* ordered Ag$_{2}$Se$_{0.5}$S$_{0.5}$ (P2$_{1}$): HSE06+D3 volume 18.4 Å3/atom
* paramontroseite vanadium dioxide (Pnma): r²SCAN+U volume 10.7 Å3/atom [experimental value: volume = 11.21 Å³/atom (diffraction)]
* AgBaTe$_{2}$ (C2/c): r2SCAN volume 32.3 Å3/atom
* Ti$_{3}$CrSe$_{6}$S$_{2}$ (C2/m): r²SCAN+rVV10 volume 20.9 Å3/atom
* V2Mn3 (C2/m): r2SCAN volume 13.7 Å3/atom
* Bi$_{5}$In$_{2}$Ni$_{3}$ (P-3m1): r²SCAN+rVV10 volume 24.1 Å3/atom
* Zn$_{2}$Lu$_{2}$O$_{5}$ (Pnma): r2SCAN volume 12.1 Å3/atom
* SnRu$_{2}$Lu (Fm-3m): r2SCAN volume 17.1 Å3/atom
* Fe$_{2}$LaSrHO$_{5}$ (P4/mmm): r²SCAN+U volume 11.8 Å3/atom
* MgGeO$_{4}$H$_{2}$ (Pm): HSE06+D3 volume 7.7 Å3/atom
* CoTa$_{2}$B$_{2}$ (P4/mbm): PBEsol volume 10.9 Å3/atom
* magnesium metaborate (I-4): r2SCAN volume 8.3 Å3/atom
* Mo$_{2}$BiO$_{7}$ (P2$_{1}$/m): r²SCAN+rVV10 volume 13.5 Å3/atom
* SnYSr$_{2}$N$_{3}$ (P2$_{1}$/m): r2SCAN volume 18.4 Å3/atom
* Co$_{2}$WNb (P-3): r2SCAN volume 14.0 Å3/atom
* SnCoF$_{4}$ (C2/c): r²SCAN+U+rVV10 volume 13.1 Å3/atom
* HfZn$_{2}$O$_{4}$ (Cc): r2SCAN volume 11.8 Å3/atom
* RbBaHgSb (F-43m): r2SCAN volume 37.8 Å3/atom
* BiKTe (P-3m1): optB86b-vdW volume 44.3 Å3/atom
* GaBeSiP$_{3}$ (R3m): r²SCAN+rVV10 volume 17.9 Å3/atom
* Ni4Co3V9B18N18Cl32 (P3m1): r2SCAN volume 17.5 Å3/atom
* Al$_{2}$MgGeO$_{6}$ (R-3): r2SCAN volume 9.1 Å3/atom
* PdLi$_{15}$Te$_{8}$ (P4$_{2}$/mcm): r2SCAN volume 23.1 Å3/atom
* Sn$_{2}$RuSc (P-3m1): r2SCAN volume 20.6 Å3/atom
* Nb$_{2}$Sr$_{2}$O$_{5}$ (P4/mmm): r2SCAN volume 14.3 Å3/atom
* Mo$_{2}$MgCaN$_{4}$ (P-3m1): r2SCAN volume 10.4 Å3/atom
* potassium chlorate (P3m1): r2SCAN volume 16.8 Å3/atom [experimental value: KClO3 (P21/m): volume = 17.05 Å³/atom (diffraction)]
* BiGe$_{4}$Te$_{5}$ (Immm): r²SCAN+rVV10 volume 27.6 Å3/atom
* PdHg2Sn (Cmce): r²SCAN+rVV10 volume 22.1 Å3/atom
* GeWO5 (P21): r²SCAN+rVV10 volume 10.5 Å3/atom
* HfGe3 (Pmma): r2SCAN volume 19.0 Å3/atom
* IrTiO$_{4}$ (Pc), without spin polarization: r2SCAN volume 10.6 Å3/atom